Computed values

Calculations on the (110) surface of TiNbRu2 (space group Fm-3m) (6.6 Å film) with DFT (PBEsol) yield a vacuum work function of 4.59 eV.
Calculations on the (100) surface of LiSiNO (space group Pca21) (5.2 Å film) with DFT (PBE) yield an electron affinity χ of 2.39 eV.
Calculations on bcc mercury with MACE-MPA-0 (machine-learned potential) yield an average volume per atom of 29.7 A^3/atom. Measurements on Hg (P21/c) find a volume of 45.13 Å³/atom (diffraction).
With DFT (PBEsol), we obtain for neutral v_C in CInTi2 MAX phase (pure-element reservoirs, 32-atom supercell) a formation energy E_f of 3.41 eV.